Benchmark for BaAl2Ge2O8 (C2/c)

### Volume
| source | value | notes |
|---|---|---|
| r2SCAN | 15.24 Å³/atom | calculated |
| expt. | 15.11 Å³/atom | diffraction |